| Crystal | Space group | System | Functional | Mean atomic volume [Å^3/atom] | experiment |
|---|---|---|---|---|---|
| Cd2BiBr | P3m1 | - | DFT-PBEsol | 35 | - |
| Sc3TiN4 | Pm-3m | - | SevenNet-0 (machine-learned potential) | 11 | - |
| CNbTa | P3m1 | [1-100] axis strained uniaxially by +1% | DFT-PBEsol | 14 | - |
| AsS3Tl3 | R3m | +2% isotropic strain within the (11-20) plane | DFT-PBEsol | 26 | unstrained AsS3Tl3 (R3m): volume = 26.41 Å³/atom (diffraction) |
| AgRu | P-6m2 | - | PET-OMat-S (machine-learned potential) | 16 | - |
| Cu2Bi2PNCl2 | R3m | at 1.5 GPa | rVV10 | 20 | - |
| ordered Sn0.25Si0.75O2 | P3 | - | rigid-ion Morse (force field) | 18 | - |
| N5Ta3W2 | Amm2 | - | DFT-r2SCAN | 11 | - |
| ordered Ba0.5Ca0.5TiO3 | P4/mmm | - | DFT-PBEsol | 12 | - |
| ordered Sn0.5Si0.5O2 | Cmmm | [100] axis strained uniaxially by +1.6% | PBE+D3 | 10 | - |
| CuAu-type BiNa | - | - | DFT-PBE | 29 | - |
| Hf2TiVO8 | Cm | - | CHGNet 0.3.0 (machine-learned potential) | 13 | - |
| Br2F2Ti | Cmmm | +2% isotropic strain within the (010) plane | PBE+D3(BJ) | 25 | - |
| W3CoSi8 | Immm | - | DFT-PBEsol | 13 | - |
| ordered Cd0.5Mg0.5S0.75Te0.25 | Pmmm | - | AM05 | 21 | - |
| FeCoNi | I4mm | - | EAM (force field) | 11 | - |